Computed values

crystal	space group	case	method	theoretical direct band gap [eV]	lab value
Ge2SSe	P21/m	-	DFT-HSE06	1.634	Ge2SSe (alloy, Pnma): smallest direct gap = 1.38 eV (polarised absorption and photoreflectance)
AlBN2	P3m1	-	optB86b-vdW	4.945	-
beta-gallium(II) sulfide	P63/mmc	2D sheet, N = 3 layers	HSE06@PBE	2.809	bulk GaS (P63/mmc): smallest direct gap = 3.05 eV
CsI	Fm-3m	(110) surface, 13.5 Å film	PBE+D3(BJ)	3.508	bulk CsI (Pm-3m): band gap = 6.4 eV (host lattice of activated phosphor)
lanthanum yttrium oxide	P3m1	-	DFT-PBEsol	4.361	-
ordered InSe0.5S0.5	P3m1	-	PBE+D3(BJ)	0.497	-
ordered Sr0.5Ca0.5H2	-	(010)-oriented film, thickness t ≈ 14 Å (ordered-cell indices), F substitution at the outermost H sites	DFT (LDA)	2.685	-
AgScS2	R3m	(11-20) surface, 7.5 Å film	DFT-PBE	1.801	-